Q: What does HSE06 hybrid DFT give for quadruple perovskite Al4Mn3YO12 (remark: not the ground state)?
A: The theoretical band gap E_g is 4.42 eV.

Experimentally, GaAgTe2 (chalcopyrite, I-42d) has a band gap of 1.31 eV (300 K, direct).
Task: estimate the HSE06 hybrid DFT result for GaAgTe2 (space group P-4m2).
Answer: theoretical band gap E_g 0.51 eV

Q: What does GGA-PBEsol give for the PtFeHf2Sb2(110) surface (space group I-42d) (10.9 Å slab)?
A: The theoretical band gap E_g is 0.00 eV.

Task: estimate the r2SCAN meta-GGA result for the Mo10Ta(100) surface (space group C2/m) (5.6 Å slab).
Answer: theoretical band gap E_g 0.00 eV

Task: estimate the MS-PBEl result for the AlCoTi(010) surface (space group Cmcm) (10.4 Å slab).
Answer: theoretical band gap E_g 0.00 eV

Task: estimate the GGA-PBEsol result for the (100) surface of SrMgAg (space group Pnma) (7.7 Å film).
Answer: theoretical band gap E_g 0.00 eV

Q: What does PBEsol+D3(BJ) give for a thin (110)-oriented layer of AgAuCaSr (ca. 8 Å thick)?
A: The theoretical band gap E_g is 0.00 eV.

Task: estimate the HSE06 hybrid DFT result for the SnAu2SrS4(010) surface (space group I222) (11.4 Å slab).
Answer: theoretical band gap E_g 2.23 eV

Task: estimate the HSE06 hybrid DFT result for the (10-10) surface of Cu11Al (space group P-62m) (7.6 Å film).
Answer: theoretical band gap E_g 0.00 eV

Q: What does rMS-RPBEl give for the (010) surface of Pb2SnS3 (space group Pmmn) (18.6 Å film)?
A: The theoretical band gap E_g is 1.23 eV.

Q: What does r2SCAN meta-GGA give for a thin (110)-oriented layer of SnPb3Se4 (thickness ≈ 12 Å, indexed as {100} in the underlying cubic cell, Cd substituted for the outermost Sn)?
A: The theoretical band gap E_g is 0.69 eV.

Task: estimate the r2SCAN meta-GGA result for the HfFr4Te4(110) surface (space group I-42m) (10.9 Å slab).
Answer: theoretical band gap E_g 2.38 eV

Q: What does HSE06 hybrid DFT give for Sr4Si3GeF4 (space group Pm)?
A: The theoretical band gap E_g is 0.93 eV.

Q: What does N12 give for the Zn2CdMg2S5(100) surface (space group I-4m2) (3.9 Å slab)?
A: The theoretical band gap E_g is 2.89 eV.

Task: estimate the DFT-LDA result for BiSnCuAu (space group P3m1).
Answer: theoretical band gap E_g 0.00 eV

Q: What does DFT-LDA give for Ru3GeSi2 (space group P4/mmm)?
A: The theoretical band gap E_g is 0.00 eV.

Experimentally, YB2C2 (P4/mbm) has a band gap of 0 eV (a metal, no gap).
Q: What does TASK give for YB2C2 (space group I4/mcm)?
A: The theoretical band gap E_g is 0.00 eV.

Task: estimate the r2SCAN+rVV10 result for Al2FeLiO6 (space group C2/m) (remark: not the ground state).
Answer: theoretical band gap E_g 1.08 eV

Q: What does HSE06 hybrid DFT give for the Al8CuRh2(010) surface (space group C2/m) (13.6 Å slab)?
A: The theoretical band gap E_g is 0.00 eV.

Experiment gives bulk TaB2 (P6/mmm) a band gap of 0 eV (metallic, no gap).
Task: estimate the GGA-PBEsol result for the (10-11) surface of AlB2-type TaB2 (space group P6/mmm) (8.3 Å film).
Answer: theoretical band gap E_g 0.00 eV

Q: What does r2SCAN meta-GGA give for the In2PtBa(001) surface (space group Cmcm) (12.0 Å slab)?
A: The theoretical band gap E_g is 0.00 eV.

As measured, Ta4Sr5O15 (P-3m1) has a band gap of 4.75 eV (hexagonal, powder).
Task: estimate the HSE06 hybrid DFT result for Ta4Sr5O15 (space group P-3m1).
Answer: theoretical band gap E_g 4.51 eV

Q: What does GGA-PBEsol give for the CaRa2SeO6(110) surface (space group Fm-3m) (5.9 Å slab)?
A: The theoretical band gap E_g is 1.61 eV.

Q: What does HSE06 hybrid DFT give for the Fe3B(010) surface (space group Pnma) (16.3 Å slab)?
A: The theoretical band gap E_g is 0.00 eV.